DFT results

formula, symmetry, system, experiment, theory, remark, result
SnGeSi, Imm2, -1.6% biaxial strain in the (100) plane, -, DFT-r2SCAN, -, volume per atom 24.8 A^3/atom
Sn3GeSi2, P3m1, -0.5% biaxial strain in the (10-10) plane, -, GFN1-xTB (tight binding), -, volume per atom 27.6 A^3/atom
AgYOS, #160, -, -, DFT-PBE, -, harmonic average of the effective mass of holes over crystal directions 0.532 m_e
SnCdCu₂Te₂S₂, #42, +2% biaxial strain in the (001) plane, -, DFT-PBEsol, -, volume per atom 25.1 A^3/atom
MoWNb, #42, +2.4% biaxial strain in the (001) plane, -, DFT-PBEsol, -, density of states N(E) averaged over approximately E_F ± 0.2 eV 0.499 states/eV per atom; mean Fermi velocity ⟨v_F⟩ 7.729 10⁵ m/s; total energy per atom referenced to zero strain 21.33 meV/atom; average of the two in-plane principal stresses (tension taken as positive) 8.809 GPa
4H-SiC, P63mc, "+1.5% biaxial strain in the (0001) plane, other dimensions held", "unstrained SiC (3-layer polytype, F-43m): highest zone-centre phonon = 795 cm⁻¹ (Raman)", PET-OMat-S (machine-learned potential), without LO-TO splitting, highest optical phonon frequency at Γ 878 1/cm
B1 KCl, -, at 2 GPa, "KCl (NaCl structure, Fm-3m) at ambient pressure: band gap = 8.5 eV (approximate value)", GW (G0W0@LDA), -, calculated direct band gap 8.380 eV
SnMgO2, P4mm, at 2 GPa, -, PBE0@PBE, -, calculated direct band gap 3.487 eV